Simulation summary

PtCoNi2Si4 [Pm], +1.6% uniaxial strain along [010], other dimensions held by GGA-PBEsol → mean nearest-neighbor separation 2.298 Å, shortest center-to-vertex distance in the Si coordination polyhedron 2.234 Å, maximum first-shell bond length around silicon 2.617 Å
ordered Ge0.5Si2.5N4 [Pm], (010)-plane biaxial strain: +2.4% by HSE06@PBE → calculated band gap E_g 5.10 eV
Li2Co3NbO8 [R-3m] by PET-OMat-S (machine-learned potential) → volume 9.9 Å³ per atom
Li2Cu4BiAsO8 [P4mm] by GGA-PBE → calculated band gap E_g 0.00 eV
corundum-type indium oxide [R-3c] by DFT-LDA → calculated band gap E_g 0.99 eV; vs expt.: band gap = 3.0 eV (corundum type, approximate)
SeTe2Zn3 [P3m1], (0001)-plane biaxial strain: -2% by GGA-PBEsol → volume 25.4 Å³ per atom
cadmium germanium arsenide [Amm2], +2% equibiaxial strain in (001), other strain components zero by GGA-PBE → electronic DOS in a window of about ±0.4 eV centered on the Fermi energy 0.308 states/eV per atom, E(ε) − E(0) 6.784 meV per atom, mean biaxial stress (tension positive) 1.929 GPa
NbRuB [P-62m] by r²SCAN (remark: doubtful: it includes the strain energy of another functional's geometry) → E_f -0.58 eV/atom
AlC2N [P2221] by SevenNet-0 (machine-learned potential) → Hill shear modulus 96.28 GPa, E_VRH 258.9 GPa, ν_VRH 0.344, Vickers hardness H_V from an empirical formula 14.54 GPa, polycrystalline P-wave velocity 11.09 km/s, speed of sound (shear waves, polycrystal) 5.401 km/s
AgAuF4 [I4/mcm] by GGA-PBE → mass density 6.645 g/cm^3, a-axis lattice constant 5.899 Å, lattice parameter c 10.94 Å, mean Ag-site bond distance (CN = 8) 2.572 Å; vs expt.: a = 5.791, c = 10.817 Å (synchrotron powder XRD)
cadmium germanium phosphide chalcopyrite by HSE06@PBE → calculated band gap E_g 1.62 eV; vs expt.: band gap = 1.8 eV (chalcopyrite, 298 K)
ZrTi2Zn2Sn2 [Fmmm], -1% biaxial strain in the (010) plane by GGA-PBE (remark: doubtful: the average over energy may be far from the value at the Fermi level itself, and can even change the other way) → electronic DOS in a window of about ±0.2 eV centered on the Fermi energy 0.724 states/eV per atom
CrInO3 [Pna21], FM state by GGA-PBE → largest on-site spin moment 2.403 μB; vs expt.: CrInO3 (Pnma): ordered moment = 2.5 μB (for Cr, 1.5 K, neutron powder diffraction)
Ir2Ti3W3 [Pmm2], (001)-plane biaxial strain: -1.2% by GGA-PBEsol → volume 14.9 Å³ per atom
Ca2O [R-3m] by DFT-LDA → electronic DOS in a window of about ±0.2 eV centered on the Fermi energy 0.642 states/eV per atom, mean carrier speed at the Fermi energy 2.402 10⁵ m/s
tin nitride [P31c] by r²SCAN → E_f 0.21 eV/atom
ordered Hf0.75Zr0.25O2 [P-1], ordered P-1 structure with 41% unlike-atom pairs by GGA-PBEsol → relative energy vs. the P1 ordering with 50% heteroatomic pairs 0.061 meV per atom
CsMnO8Se2 [C2] by r²SCAN → net spin moment 0.00 Bohr magnetons per atom
marcasite-type ruthenium diphosphide, (100)-plane biaxial strain: +1.5% by CHGNet 0.3.0 (machine-learned potential) (remark: doubtful: it relaxed to a cell whose proportions differ from the given one's by over 8%) → E(ε) − E(0) 0.883 meV per atom, mean biaxial stress (tension positive) 0.654 GPa
ordered In0.75Ga0.25Se [P3m1], uniaxial ε_[1-100] = -1.5%, ε_⊥ = 0 by MACE-MPA-0+D3(BJ) (machine-learned potential) → E(ε) − E(0) 1.469 meV per atom, stress along the uniaxial loading direction (positive for tension) -1.099 GPa
LuScSi2O7 [C2], +2.4% biaxial strain in the (100) plane by r²SCAN → volume 12.3 Å³ per atom
CoCuNi2 [P2/m], (010)-plane biaxial strain: -3.6% by MACE-MPA-0 (machine-learned potential) → volume 10.7 Å³ per atom
Ga4LaPt4Y [P4mm], (001)-plane biaxial strain: +2% by GGA-PBEsol → volume 18.7 Å³ per atom
SeSnTe [P3m1] by GGA-PBE → electronic DOS in a window of about ±0.2 eV centered on the Fermi energy 0.513 states/eV per atom, mean carrier speed at the Fermi energy 7.031 10⁵ m/s
ordered Sn1.5Ge0.5C [I-4m2] by RPBE (remark: doubtful) → electronic DOS in a window of about ±0.2 eV centered on the Fermi energy 0.127 states/eV per atom
C2N3Zr5 [C2/m], uniaxial [100] strain of -0.75% by r²SCAN → maximum first-shell bond length around zirconium 2.353 Å, avg. transverse strain ε_T 0.156 %
ordered MoS0.5Te1.5 [P3m1], ordered P3m1 structure with 14% unlike-atom pairs by rev-vdW-DF2 → relative energy vs. the P3m1 ordering with 22% heteroatomic pairs -0.001 meV per atom
ordered WSnS2.5Te1.5 [P3m1] by rev-vdW-DF2 → E_f -0.32 eV/atom
BiGaSe2Te, sheet by GGA-PBEsol → mean nearest-neighbor separation 2.697 Å, vertical distance between the top and bottom atoms 6.969 Å, a-axis lattice constant 3.957 Å, b-axis length 7.039 Å, mean Ga-site bond distance (CN = 6) 2.794 Å
ordered WS1.25Se0.75 [P3m1] by GFN1-xTB (tight binding) → electron effective mass 0.95 m₀
wurtzite indium phosphide [P63mc] by PW91 → Hill shear modulus 30.94 GPa, E_VRH 79.09 GPa, elastic modulus C11 104.3 GPa, elastic modulus C12 42.33 GPa, elastic modulus C13 30.51 GPa; vs expt.: InP (F-43m): shear modulus = 33 GPa, Young's modulus = 95 GPa (polycrystal)
CuLiMn2O4 [P-1], (001)-plane biaxial strain: -2.4% by GGA-PBE → volume 11.5 Å³ per atom